Calculations on ordered CdS₀.₅Se₀.₅ [P4/mmm, No. 123] (relaxed from P4/mmm) with DFT (PBEsol) yield a cell volume per atom of 21.1 Å³/atom.

With MACE-MPA-0 (machine-learned potential), we obtain for β-YDS [C2/m, No. 12] (+1% axial strain in the [010] direction) a cell volume per atom of 13.5 Å³/atom. Measurements on unstrained Y2Si2O7 (C2/m) find a volume of 12.91 Å³/atom (100 K, diffraction).

With rev-vdW-DF2, we obtain for B2NP [P-6m2] a cell volume per atom of 12.2 Å³/atom.

Calculations on Cd₄ZnS₃Se₂ [R3m, No. 160] (+0.8% (0001) biaxial strain) with MACE-MPA-0 (machine-learned potential) yield a cell volume per atom of 26.8 Å³/atom.

With GFN1-xTB (tight binding), we obtain for ZrTi₂VC₄ [Pmmm, No. 47] (-2.4% (001) biaxial strain) a cell volume per atom of 9.7 Å³/atom.

Calculations on Ti₃VO₈ [P6₃mc, No. 186] with CHGNet 0.3.0 (machine-learned potential) yield a cell volume per atom of 11.5 Å³/atom.

With GFN1-xTB (tight binding), we obtain for SnGe [F-43m] a cell volume per atom of 28.3 Å³/atom.

Calculations on orthorhombic barium disilicide [Pnma, No. 62] with PET-OMat-S (machine-learned potential) yield a cell volume per atom of 29.7 Å³/atom. When it is measured, the volume is 29.03 Å³/atom (diffraction).

Calculations on MnCo₂ [P3̄m1, No. 164] (-1% axial strain in the [11̄00] direction) with MEAM (force field) yield a cell volume per atom of 11.3 Å³/atom.

Calculations on ordered MgS₀.₆Se₀.₄ [R3m, No. 160] with optB88-vdW yield a cell volume per atom of 24.8 Å³/atom.

Calculations on trigonal tellurium [P3₁21, No. 152] (-1% (0001) biaxial strain) with r2SCAN meta-GGA yield a cell volume per atom of 35.9 Å³/atom. Experiment gives unstrained Te (P3121) a volume of 34.00 Å³/atom (diffraction).

With rigid-ion Morse (force field), we obtain for ordered Ge₀.₅Si₀.₅O₂ [P2₁/c, No. 14] (+1.5% axial strain in the [001] direction) a cell volume per atom of 8.9 Å³/atom.

With CHGNet 0.3.0 (machine-learned potential), we obtain for W₄Mo₃N₇ [P6̄m2, No. 187] (+2.4% (112̄0) biaxial strain) a cell volume per atom of 10.5 Å³/atom.

With DFT-LDA, we obtain for Hf3Nb2N5 [R-3m] (at 3 GPa) a cell volume per atom of 10.7 Å³/atom.

Calculations on ordered PbS₀.₅Se₀.₅ [Imma, No. 74] with PET-MAD-S 1.6 (machine-learned potential) yield a cell volume per atom of 28.2 Å³/atom.

Calculations on Nb₃WO₈ [C2/m, No. 12] (-2.25% (001) biaxial strain) with r2SCAN meta-GGA yield a cell volume per atom of 11.3 Å³/atom.

Calculations on Nb₃Mo₃PtAl [R3, No. 146] (+1% axial strain in the [0001] direction) with DFT (PBE) yield a cell volume per atom of 16.5 Å³/atom.

With DFT-LDA, we obtain for SnZn₃O₄ [P3m1, No. 156] (at 8 GPa) a cell volume per atom of 12.1 Å³/atom.

Calculations on Cd₂Zn₂S₃Se [Pm, No. 6] with PET-OMAD-S+D3(BJ) (machine-learned potential) yield a cell volume per atom of 22.0 Å³/atom.

With MACE-MPA-0 (machine-learned potential), we obtain for MgAuAl [F-43m] a cell volume per atom of 20.2 Å³/atom.

With PET-OMat-S (machine-learned potential), we obtain for ordered GaAs₀.₅Sb₀.₅ [Pmn2₁, No. 31] a cell volume per atom of 26.8 Å³/atom.

With DFT (PBEsol), we obtain for rock salt scandium antimonide a cell volume per atom of 24.5 Å³/atom. In experiments on it, the volume is 24.87 Å³/atom (diffraction).

Calculations on ordered NiGe₀.₂₅Si₀.₇₅ [Pm, No. 6] (+1% axial strain in the [010] direction) with DFT (PBEsol) yield a cell volume per atom of 12.2 Å³/atom.

With DFT (PBE), we obtain for Ge₃Zr₂HfO₉ [P3̄m1, No. 164] a cell volume per atom of 14.6 Å³/atom.

Calculations on HfSTe [P3m1, No. 156] (+2% axial strain in the [112̄0] direction) with PBE+D3(BJ) yield a cell volume per atom of 25.4 Å³/atom.

Calculations on K₆ZnTe₄ [P6₃mc, No. 186] (-1% (0001) biaxial strain) with PET-MAD-S 1.6 (machine-learned potential) yield a cell volume per atom of 38.5 Å³/atom.

With DFT (PBEsol), we obtain for Cd₆S₃Se₂Te [Cm, No. 8] a cell volume per atom of 27.4 Å³/atom.

With revTPSS, we obtain for Ruddlesden-Popper Sr₂ZrO₄ (+1.6% (001) biaxial strain) a cell volume per atom of 16.0 Å³/atom.

Calculations on Na₃ScF₂I₄ [I4/mmm, No. 139] with r2SCAN meta-GGA yield a cell volume per atom of 43.7 Å³/atom.

With PET-OMAD-S (machine-learned potential), we obtain for TaP [P-6m2] a cell volume per atom of 15.5 Å³/atom.

With DFT-LDA, we obtain for sodium bismuth sulfide [R3̄m, No. 166] (+0.75% (0001) biaxial strain) a cell volume per atom of 23.1 Å³/atom.

Calculations on manganese bismuth [P6₃/mmc, No. 194] (at 6 GPa) with revTPSS yield a cell volume per atom of 20.5 Å³/atom. When MnBi (P63/mmc) at ambient pressure is measured, the volume is 24.50 Å³/atom (diffraction).